Simulation summary

We ran HSEsol on OsGa2 (Fddd) and found that its computed direct band gap is 1.60 eV and its calculated density is 13.24 g/cm3.
When Li5Mg2Bi2Sb (R3m) is calculated with HSE06+D3, the computed direct band gap is 1.01 eV, the calculated density is 5.44 g/cm3 and the energy relative to competing phases is 47 meV/atom.
We ran HSE06 on PbMo4Re2Se2S6 (P-1) and found that its computed direct band gap is 1.66 eV.
When Na16In4SnTe12 (I23) is calculated with HSE06, the computed direct band gap is 1.87 eV, the calculated density is 4.01 g/cm3 and the energy relative to competing phases is 44 meV/atom.
When LiAgAl2Te4 (I-4) is calculated with HSE06, the computed direct band gap is 2.72 eV and the computed band gap with SOC is 2.49 eV.
We ran HSE06 on Sr2Dy2CuAuTe3Se3 (P2_1/m) (remark: 4f levels left out) and found that its computed direct band gap is 1.22 eV.
When BiMgSbO6 (P4_2nm) is calculated with HSE06, the computed direct band gap is 1.78 eV and the computed band gap with SOC is 1.82 eV.
When BiScCl6 (P-31c) is calculated with r2SCAN, the computed direct band gap is 4.08 eV.
We ran HSE06 on TlTaO3 (R-3) and found that its computed direct band gap is 4.81 eV and its calculated density is 6.99 g/cm3.
We ran HSE06 on TlYHgTe3 (Cmcm) and found that its computed direct band gap is 1.81 eV and its computed band gap with SOC is 1.31 eV.
When GaTh3N5 (P4/ncc) is calculated with r2SCANh, the computed direct band gap is 3.09 eV, the computed band gap with SOC is 3.02 eV, the calculated density is 10.32 g/cm3 and the energy relative to competing phases is 54 meV/atom.
When HfSnO4 (Pmc2_1) is calculated with PBE0, the computed direct band gap is 5.16 eV, the computed band gap with SOC is 5.16 eV, the calculated density is 7.24 g/cm3 and the energy relative to competing phases is 130 meV/atom.
We ran HSE06+D3 on KCdGaAs2 (Pnma) and found that its computed direct band gap is 0.46 eV, its calculated density is 5.10 g/cm3 and its energy relative to competing phases is 46 meV/atom.
We ran r2SCAN on InTaO3 (R-3) and found that its computed direct band gap is 1.98 eV.
We ran HSE06 on olivine-type Mg2GeS4 and found that its computed direct band gap is 3.60 eV.
When Tl2CdSiTe4 (I-42m) is calculated with r2SCAN, the computed direct band gap is 1.06 eV.
We ran HSE06 on Rb4ZnP2 (R-3m) and found that its computed direct band gap is 1.65 eV.
We ran HSE06 on PbTe (P6_3/mmc) and found that its computed direct band gap is 0.92 eV. Measurements on PbTe (rocksalt, Fm-3m) find a smallest direct gap of 0.32 eV (300 K).
When ZrF2 (P6_3/mmc) is calculated with HSE06, the computed direct band gap is 2.95 eV.
When PbSnPoTe (R3m) is calculated with HSE06, the computed direct band gap is 0.53 eV.
When PdGe3O8 (Cmmm) is calculated with HSE06, the computed direct band gap is 2.71 eV, the computed band gap with SOC is 2.62 eV, the calculated density is 6.56 g/cm3 and the energy relative to competing phases is 34 meV/atom.
We ran r2SCANh on CsRb2Hf3Ge3TaO16 (Cm) and found that its computed direct band gap is 5.36 eV, its calculated density is 4.55 g/cm3 and its energy relative to competing phases is 37 meV/atom.
We ran HSE06 on Li2Cu8B19C22N19I10 (P1) and found that its computed direct band gap is 0.58 eV and its computed band gap with SOC is 0.59 eV.
We ran HSE06 on zinc-blende MgS and found that its computed direct band gap is 4.53 eV.
We ran HSE06 on CaGeTe2 (Pm) and found that its computed direct band gap is 1.39 eV.
When BeIrSbSe2 (Pca2_1) is calculated with HSE06, the computed direct band gap is 2.35 eV.
We ran HSE06 on GeO (P212121) and found that its computed direct band gap is 1.67 eV and its computed band gap with SOC is 1.63 eV.
We ran r2SCAN on Al2Ge2O7 (C2/c) and found that its computed direct band gap is 4.43 eV.
When TiW18O38 (P3) is calculated with r2SCAN+U, the computed direct band gap is 1.34 eV.
When Bi2FeCrO6 (R3) is calculated with r2SCAN+U, the computed direct band gap is 1.85 eV. Experimentally, Bi2FeCrO6 (alloy, R3c) has a band gap of 2.7 eV (film, optical transmission).
When Ba3PdO4 (Pmmm) is calculated with HSE06, the computed direct band gap is 2.33 eV and the computed band gap with SOC is 1.71 eV.
When AlGeS (R-3m) is calculated with r2SCAN+D4, the computed direct band gap is 0.88 eV.